crystal; space group; case; functional; remark; result; measured
wurtzite AlN; P63mc; Si on Al's site next to a vacancy of N; HSE06; -; "transition level above valence band (+2/+1) 3.14 eV; transition level below conduction band (+2/+1) 2.45 eV; transition level above valence band (+1/0) 3.72 eV; transition level below conduction band (+1/0) 1.88 eV; transition level above valence band (0/-1) 4.76 eV; transition level below conduction band (0/-1) 0.84 eV"; -
zirconium lead antimonide (Zr5Pb3Sb); No. 193; (0001) face, outermost layer a half layer of Zr2Sb, subsurface Zr3Pb3; r2SCAN; -; work function 3.6 eV; -
scandium hafnium nitride (ScHf3N4); No. 221; (210) face, outermost layer a half layer of Hf2N2, subsurface ScHfN2; r2SCAN; -; "mean surface energy 2.46 J/m²; mean tensile surface stress averaged over directions 2.1 N/m"; -
CaY2Te2Se2; P2/m; (111) surface, ending in Se over CaY2Te2; r2SCAN+rVV10; -; outer atoms move out from slab middle (Se) 0.33 Å; -
Cu3NbSeS3(11-20) surface; No. 160; outermost layer a half layer of Cu2S2, subsurface CuNbSeS; r2SCAN; -; "outer atoms move out from slab middle (S) 0.00 Å; outer atoms move out from slab middle (Cu) -0.42 Å"; -
CaGa2O4; P21/c; (001) surface, ending in 2 O over O, O, CaGa, CaGa, Ga, Ga, O, O, 2 O, 2 O, O, O, Ga, Ga, CaGa and Ga, from the bulk band edges; HSE06; -; ionization potential 8.0 eV; -
CaF2; Fm-3m; Na on Ca's site; HSE06; further charges may be stable; emission width at 300 K (electron capture at charge 0) 1.15 eV; -
Rb2ZnH4; Pnma; interstitial H; r2SCAN with HSE06 band edges; further charges may be stable; "zero phonon line (hole capture at charge -1) 3.15 eV; relaxation energy (hole capture at charge -1) 1.60 eV; emission peak if radiative (hole capture at charge -1) 1.55 eV; emission width at 300 K (hole capture at charge -1) 0.73 eV"; -
ScVO4; Cmcm; Zr on Sc's site; r2SCAN with HSE06 band edges; further charges may be stable; "transition level above valence band (+1/0) 3.74 eV; transition level below conduction band (+1/0) 0.89 eV"; -
4H-SnS2; -; Nb substitutional on Sn (Nb_Sn); HSE06; -; "transition level above valence band (+1/0) 1.11 eV; transition level below conduction band (+1/0) 1.04 eV"; -
barium tungsten oxide (Ba3WO6); No. 148; (01-12) face, outermost layer Ba, subsurface BaO2; r2SCAN; -; outer atoms move out from slab middle (Ba) -0.56 Å; -
Mg2Ir5GeB2; P4/mbm; (110) surface, ending in half a plane of Ge over MgIr2; r2SCAN; -; tensile surface stress averaged over directions 2.8 N/m; -
δ1-LiZnPO4(010) surface; -; outermost layer O, subsurface LiZnPO2; r2SCAN; -; outer atoms move out from slab middle (O) -0.34 Å; -
aluminum tin oxide (Al4SnO7); No. 31; (110) face, outermost layer O, subsurface Sn; r2SCAN; -; surface energy 1.3 J/m²; -
gallium sulfide (GaS); No. 187; S vacancy (V_S), 2g (0, 0, 0.35); HSE06; -; "transition level above valence band (0/-1) 1.80 eV; transition level below conduction band (0/-1) 0.60 eV; transition level above valence band (-1/-2) 2.28 eV; transition level below conduction band (-1/-2) 0.12 eV"; -
strontium tin sulfide (SrSnS3); No. 62; native Sn interstitial (Sn_i); r2SCAN with HSE06 band edges; further charges may be stable; "unpaired electrons (charge +4) 0.00; unpaired electrons (charge +3) 1; unpaired electrons (charge +2) 0.00; unpaired electrons (charge +1) 1; unpaired electrons (charge 0) 0.00"; -
bismuth tantalum oxide (Bi7Ta3O18); No. 1; F substitutional on O (F_O), Wyck. 1a, frac. coords. 0.32 0.47 0.93, most defect-favoring growth limit; r2SCAN with HSE06 band edges; -; "formation energy with Fermi level at valence band top (charge +1) -1.95 eV; formation energy with Fermi level at valence band top (charge 0) 1.15 eV; formation energy with Fermi level at valence band top (charge -1) 4.31 eV"; -
BN; No. 216; boron–nitrogen divacancy (V_B–V_N); PBE0; v_N can rearrange into a lower defect; "binding energy (positive if they attract) (v_B(0) + v_N(+2) → v_B–v_N(+2)) 3.13 eV; binding energy (positive if they attract) (v_B(0) + v_N(+1) → v_B–v_N(+1)) 2.62 eV; binding energy (positive if they attract) (v_B(-1) + v_N(+1) → v_B–v_N(0)) 3.05 eV; binding energy (positive if they attract) (v_B(-2) + v_N(+1) → v_B–v_N(-1)) 3.47 eV"; -
ordered Mg0.2Zn0.8O; No. 156; O vacancy (V_O), Wyckoff site 1b, x = 1/3, y = 2/3, z = 0.82; r2SCAN with HSE06 band edges; further charges may be stable; "transition level above valence band (+2/0) 1.54 eV; transition level below conduction band (+2/0) 1.18 eV"; -
hafnium oxide (HfO2); No. 29; La–Mg complex (La_Hf–Mg_Hf); PBE0; the host may rearrange around La_Hf–Mg_Hf(+1); transition level above valence band (+1/0) 0.98 eV; -
Cs2Ba3Cu2Sb2S10; C2/m; Ba vacancy, site 2a at 0 0 0, in the growth that favours it most; r2SCAN+rVV10 with HSE06 band edges; further charges may be stable; "formation energy with Fermi level at valence band top (charge +2) 1.59 eV; formation energy with Fermi level at valence band top (charge +1) 1.72 eV; formation energy with Fermi level at valence band top (charge 0) 1.71 eV; formation energy with Fermi level at valence band top (charge -2) 2.68 eV"; -
CuAu-I Ga0.5Al0.5As; -; Mg substitutional on Al (Mg_Al), Δμ at the growth limit of lowest defect ΔHf; r2SCAN with HSE06 band edges; -; formation energy with Fermi level in mid gap 0.36 eV; -
niobium palladium selenide (Nb2PdSe6); No. 12; (10-1) face, outermost layer Se, subsurface Se and Nb; r2SCAN+rVV10; -; tensile surface stress averaged over directions 0.8 N/m; -
ordered ZrSe0.5S1.5(001) surface; No. 31; outermost layer Se, subsurface S, from the bulk band edges; HSE06; -; ionization potential 6.7 eV; ZrSe0.5S1.5 (alloy, P-3m1): ionisation energy = 6.74 eV ((001) face, photoemission threshold)
O3-NaRhO2; R-3m; Cl on O's site; r2SCAN with HSE06 band edges; further charges may be stable; emission width at 300 K (hole capture at charge 0) 0.53 eV; -
α-CaAlF5; -; native Ca interstitial (Ca_i); r2SCAN with HSE06 band edges; further charges may be stable; "transition level above valence band (+2/+1) 7.84 eV; transition level below conduction band (+2/+1) 1.79 eV; transition level above valence band (+1/0) 8.94 eV; transition level below conduction band (+1/0) 0.70 eV"; -
lanthanum indium silicide (La2InSi2); No. 55; (010) face, outermost layer La, subsurface Si; r2SCAN; -; outer atoms move out from slab middle (La) -0.09 Å; -
ErBi2O4Cl; No. 123; Mg substitutional on Er (Mg_Er); r2SCAN with HSE06 band edges; -; "zero phonon line (electron capture at charge 0) 1.91 eV; relaxation energy (electron capture at charge 0) 0.93 eV; mean phonon energy (electron capture at charge 0) 40 meV; lower bound on the Huang Rhys factor (electron capture at charge 0) 23.2; classical barrier to nonradiative capture (electron capture at charge 0) 0.26 eV; emission peak if radiative (electron capture at charge 0) 0.98 eV"; -
CaCu2O4; I41/a; interstitial H; r2SCAN with HSE06 band edges; -; "transition level above valence band (+1/0) 2.04 eV; transition level below conduction band (+1/0) 0.22 eV"; -
LaSi2P6(130) surface; No. 36; outermost layer P, subsurface P and 3 P, from the bulk band edges; HSE06; -; ionization potential 5.2 eV; -
Li2CdSiS4; Pmn21; P on Si's site; HSE06; -; "transition level above valence band (+1/-1) 2.95 eV; transition level below conduction band (+1/-1) 0.92 eV"; -
Ca2ScSbO6; P21/c; Mg on Sc's site; r2SCAN with HSE06 band edges; further charges may be stable; "unpaired electrons (charge +1) 0.00; unpaired electrons (charge 0) 1; unpaired electrons (charge -1) 0.00"; -